crystal & space group & case & theory & remark & result & observed \\
\hline
In3Al2P5 & R3m & +2.4% biaxial strain in the (0001) plane & LDA & - & electron effective mass 0.08 electron masses & - \\
SnS & Pnma & - & PET-MAD-S 1.6 (machine-learned potential) & - & formation energy -0.5 eV per atom & formation enthalpy = -100 kJ/mol (298 K) \\
ordered Sn₀.₃Si₀.₂Ge₀.₅ & R3m & - & GFN1-xTB (tight binding) & - & lowest optical phonon at the zone centre (negative if imaginary) 26.12 cm⁻¹ & - \\
ordered Ga₀.₅Al₀.₅P & P3m1 & - & PBE & doubtful: it includes the strain energy of another functional's geometry & formation energy -0.5 eV per atom & - \\
SiO₂ & Pna2₁ & -3% equibiaxial strain in (001) & SCAN & - & electron effective mass 0.52 electron masses & SiO2 (amorphous): electron mass = 0.5 m_e (film, tunnelling effective mass, thermally grown thin oxide, Fowler-Nordheim tunnelling) \\
MgCu₃ & Cmmm & cell parameters taken from MgAg₃ & PBE & - & density of states within about 0.2 eV of the Fermi level 0.342 states/eV per atom; mean Fermi velocity 9.295 10⁵ m/s & - \\
MoO₂ & Pbcn & under an applied pressure of 5 GPa & PBE & - & volume 11 Å³ per atom & MoO2 (P21/c) at ambient pressure: volume = 10.83 Å³/atom (diffraction) \\
ordered Ta₀.₇₅Nb₀.₂₅C & Pmmm & - & LDA & - & density of states within about 0.4 eV of the Fermi level 0.321 states/eV per atom & - \\